How well do first-principles methods describe KAg2AsO4 (I-42m)?

Lattice constant a. Measurements give 5.903 Å (293 K, diffraction). Calculations give 5.936 Å with r2SCAN, 5.889 Å with PBEsol and 5.991 Å with PBE.

Volume. In the lab it is 15.42 Å³/atom (293 K, diffraction). Calculations give 16.26 Å³/atom with SevenNet-0 (machine-learned potential), 15.06 Å³/atom with r2SCAN+D4, 14.95 Å³/atom with r2SCAN+rVV10, 14.3 Å³/atom with LDA, 16.23 Å³/atom with SevenNet-l3i5 (machine-learned potential), 15.29 Å³/atom with r2SCAN, 14.98 Å³/atom with HSEsol, 16.17 Å³/atom with PBE and 15.02 Å³/atom with PBEsol.

Lattice constant c. Experiment gives 7.082 Å (293 K, diffraction). Calculations give 6.943 Å with r2SCAN, 7.209 Å with PBE and 6.931 Å with PBEsol.